Computed values

B1 RbCl by PW91 -> theoretical band gap 5.1 eV [measured: band gap = 8.2 eV (rocksalt, 80 K, direct, Γ15(3/2)-Γ1 interband threshold, optical absorption)]
ordered W$_{0.25}$Mo$_{0.75}$S$_2$ [Pmm2], Sb on the Mo site (SbMo) (site 3 of 3), 1 in 6 by GFN1-xTB (tight binding) (remark: doubtful: it relaxed to a cell whose proportions differ from the given one's by over 8%) -> theoretical gap between filled and empty levels 0.000 eV
CdZnS2 [R3m], (11-20) surface, 3.9 Å film by HSE06@PBE -> electron affinity 3.4 eV
WC-type NbN, C on the N site (CN), under +1.5% of biaxial strain in the (0001) plane, 1 in 18 by PBE -> lattice constant a 2.999 Å, lattice constant c 2.868 Å, mean distance from the doped site to its 6 nearest neighbours 2.246 Å, change in volume per atom -0.055 %
ferroelectric LiTaO$_3$ [R3c] by PBEsol (remark: doubtful: it includes the strain energy of another functional's geometry) -> formation energy -2.8 eV per atom [measured: formation enthalpy = -1419.2 kJ/mol, or -2.9418 eV/atom (hexagonal, 298 K)]
ordered In$_{0.25}$Ga$_{0.75}$S [P3m1], neutral vacancy on the Ga sublattice (VGa) (site 1 of 3), 32-atom cell by PBE+D3(BJ) (remark: doubtful: the moment doesn't fit the electron count, so bands are partly filled on this k-mesh) -> theoretical widest gap near the Fermi level 0.769 eV, theoretical gap between filled and empty levels 0.000 eV
cubic perovskite BaZrO$_3$, N on the O site (NO), 4.76% N by PBEsol -> lattice constant a 4.193 Å, mean distance from the doped site to its 2 nearest neighbours 2.155 Å, change in volume per atom 0.570 %
W$_2$MoSi$_6$ [Immm] by SevenNet-0 (machine-learned potential) -> lowest optical phonon at the zone centre (negative if imaginary) 77.02 cm⁻¹
LiGaS2 [R3m], Hg substituting for Li, 1 in 7 by revPBE -> theoretical widest gap near the Fermi level 0.534 eV, theoretical gap between filled and empty levels 0.000 eV [measured: undoped LiGaS2 (orthorhombic Pna21): band gap = 4.15 eV (single crystal, optical absorption)]
KInS$_2$ [R$\bar{3}$m], (11$\bar{2}$0) facet, 7.9 Å film by r2SCAN+rVV10 -> electron affinity 2.6 eV
HfZr$_3$NbN$_5$ [Cm], neutral vacancy on the Zr sublattice (VZr) (site 3 of 3), 30-atom cell by PBEsol -> density of states within about 0.4 eV of the Fermi level 0.297 states/eV per atom
Ga$_3$As$_2$Sb [Imm2], (010) facet, 6.2 Å film by PBEsol -> work function 4.7 eV
AgAl [Pm] by r2SCAN -> lattice constant a 5.592 Å, lattice constant b 2.907 Å, lattice constant c 8.083 Å
hexagonal antiperovskite LiBa$_3$N by PBEsol -> formation energy -0.3 eV per atom
SnGe$_2$SiO$_8$ [C2/m], Cl on the O site (ClO) (next to 2 Ge and 1 Si), 12.5% Cl by PBE0 (remark: doubtful) -> net spin moment of the cell 0.036 μB, largest spin moment on one atom 0.016 μB
Sc$_3$Cd [P6$_3$/mmc], (0001) facet, 13.0 Å film by WC (remark: doubtful: it includes the strain energy of another functional's geometry) -> surface energy 1.3 J/m²
CuSnO$_2$ [P4mm] by LDA+U -> theoretical band gap 0.0 eV
ordered Sn$_{0.25}$Ge$_{0.625}$Si$_{0.125}$ [I$\bar{4}$] by PBEsol -> lattice constant a 5.885 Å, lattice constant c 11.60 Å
BaLaGaO$_4$ [P2$_1$2$_1$2$_1$], Ge on the Ga site (GeGa), 1 in 4 by MACE-MPA-0 (machine-learned potential) -> substitution energy 0.5 eV
CrMoN$_2$ [P6$_3$/mmc] by PBE -> density of states within about 0.4 eV of the Fermi level 0.629 states/eV per atom
RuPt [Pmn2$_1$] by PET-OMat-S (machine-learned potential) -> formation energy 0.0 eV per atom
wurtzite AlP [P6$_3$mc], (11$\bar{2}$0) facet, 11.6 Å film by WC -> electron affinity 4.0 eV
ZrPtSi$_2$ [Pmc2$_1$], (010) facet, 13.9 Å film by r2SCAN -> density of states within about 0.2 eV of the Fermi level 0.604 states/eV per atom
Si$_4$GeC$_3$ [P$\bar{4}$3m], neutral antisite Ge on the Si sublattice (GeSi), 32-atom cell, from the pure elements by PBE -> formation energy 0.8 eV